Calculated properties

MgAlON (space group Pca2₁) was studied in HSE06 hybrid DFT, where its computed smallest direct gap equals 4.33 eV. Within r2SCAN meta-GGA, Cu4Hf3O8 (space group R-3m) (no spin) is found to have a volume of 13.9 Å3/atom. stishovite (SiO₂) (space group P4₂/mnm) was studied in r2SCAN+rVV10, where its volume equals 7.8 Å3/atom. In experiments on it, the volume is 7.76 Å³/atom (diffraction). MoRh₂Cu (space group Cmcm) was studied in r2SCAN meta-GGA, where its volume equals 13.6 Å3/atom. Within r2SCAN+U, Bi₂FeO₅ (space group P42₁2) is found to have a shear modulus μ of 51 GPa and a Young's modulus (Y) of 136 GPa. YRu₃P₄ (space group P2₁/m) (non-spin-polarized) was studied in r2SCAN+rVV10, where its E_form equals -0.88 eV atom⁻¹. Within r2SCAN meta-GGA, the (110) surface of Fe13Sn3 (space group Pm-3m) is found to have a specific surface energy of 1.72 J/m². rock salt RbBr (space group Fm3̄m) was studied in r2SCAN meta-GGA, where its mass per unit volume equals 3.31 g/cm³ and its E_coh per atom equals 3.03 eV atom⁻¹. Experimentally, it has a density of 3.35 g/cm³ (single crystal, 300 K) and a cohesive energy of 3.12 eV per atom (NaCl structure). K₄FeTe₃ (space group P1) was studied in HSE06 hybrid DFT, where its computed E_g equals 1.93 eV. B12Se5 (space group R32) was studied in a learned potential, on a structure that the potential relaxed and DFT didn't, where its volume of the MLFF-optimized structure without DFT optimization equals 12.24 Å3/atom, its ΔE_f with both energy and relaxation from an ML potential instead of DFT equals -0.032 eV atom⁻¹ and its energy relative to competing phases from a machine-learning potential, on a geometry optimized with the potential but not with DFT equals 183 meV atom⁻¹. BiNbSb2Te6 (space group P-1) was studied in r2SCAN+rVV10, where its mass per unit volume equals 6.80 g/cm³, its E_compound − E_competing phases equals 43 meV atom⁻¹, its E_coh per atom equals 3.24 eV atom⁻¹ and its density of states at the Fermi level equals 0.04 per eV per atom. The (213) surface of Ba4Mn2TaSbO11F (space group I4mm) was studied in r2SCAN meta-GGA, where its specific surface energy equals 1.15 J/m².